Computed values

Formula, Theory, Mean atomic volume [Å³/atom], experiment
orthorhombic perovskite BaTiO3, PET-MAD-S 1.6 (machine-learned potential), 13.0, volume 12.87 Å³/atom (diffraction)